ordered Si₀.₁₂₅Ge₀.₈₇₅ in R3; DFT (LDA); volume per atom 20.4 A^3/atom
NaCl-type tin telluride(001) surface, 16.0 Å thick layer; DFT (LDA); γ_surf 0.31 J/m²
Li₂N₄SbTa(010) surface in C2/m, 4.6 Å thick layer; DFT-HSE06 (remark: doubtful: the step to a band edge, which was taken from another method's bands, may not hold here); WF 4.80 eV
Ga₂Y in P6/mmm, v_Y[0], simulation box of 24 atoms; DFT-PBE; electronic DOS in a window of about ±0.4 eV centered on the Fermi energy 0.504 states/eV per atom
InGaN2 in I-42d, (110) surface, 6.8 Å film; DFT-PBE; EA 4.58 eV
Bi₂Ni(001) surface in C2/m, 16.4 Å thick layer; DFT (LDA); electronic DOS in a window of about ±0.2 eV centered on the Fermi energy 0.548 states/eV per atom
AuIn₂Ni₃ in I4mm; DFT-r2SCAN; electronic DOS in a window of about ±0.2 eV centered on the Fermi energy 0.624 states/eV per atom
zinc-blende InSb in F-43m; DFT-PBEsol; volume per atom 34.3 A^3/atom; vs measured: volume = 33.85 Å³/atom (diffraction)
In2GaAlN4 in R3m, (11-20) surface, 6.7 Å film; DFT-PBEsol; average nearest-neighbor distance 1.943 Å; vertical distance between the film's topmost and bottommost nuclei 5.527 Å; minimum distance between any two atoms 1.794 Å
selenium monosulfide in C2; DFT (LDA); volume per atom 21.5 A^3/atom
Ba3Ti2SnO9 in Cmm2, N substituting for O (next to 2 Sn), 11.1% N; DFT-PBEsol; total spin moment per cell 1 Bohr magnetons; maximum local spin moment 0.508 Bohr magnetons
Al₂As₂InP in I4̄m2; HSE06@PBE; calculated band-gap energy 2.02 eV
Y2InN3 in I4/mmm, neutral N vacancy (next to 4 In and 2 Y), 30-atom cell; DFT-PBEsol; average outward relaxation of the first-neighbor shell around the defect 0.021 Å; max. displacement of host atoms 0.130 Å
15R-zinc sulfide(112̄0) surface, 7.7 Å thick layer; DFT-PBEsol (remark: doubtful: it includes the strain energy of another functional's geometry); γ_surf 0.48 J/m²
AlAuGa in P4mm; MACE-MPA-0 (machine-learned potential); K_0 69 GPa
TaNbC2 in P4/mmm; MACE-MPA-0 (machine-learned potential); E_f -0.59 eV per atom
Cl₃HRb₄ in P4/mmm; DFT-PBEsol; a 4.573 Å; lattice constant c 12.84 Å
CdMgSTe in R3m; DFT (LDA); volume per atom 27.9 A^3/atom
Hf3Si3N8 in Imm2; DFT (LDA); hole effective mass m_h* harmonically averaged over directions 1.897 m0
MoTe4Br in P-1, sheet, 1 layer; DFT (LDA); calculated E_g (direct) 1.089 eV
cubic barium fluoride(111) surface in Fm3̄m, 3.6 Å thick layer; DFT (LDA); E_vac − E_VBM 7.45 eV
CoTc₃ in Pm3̄m; WC; electronic DOS in a window of about ±0.4 eV centered on the Fermi energy 1.015 states/eV per atom; mixing energy relative to Tc and Co in the Fm3̄m structure -34.71 meV/atom
yttrium scandate in P3m1; MS2 (remark: doubtful: it includes the strain energy of another functional's geometry); E_f -3.66 eV per atom
AsGaInSb(112̄0) surface in P3m1, 4.3 Å thick layer; DFT-PBEsol; E_vac − E_VBM 5.22 eV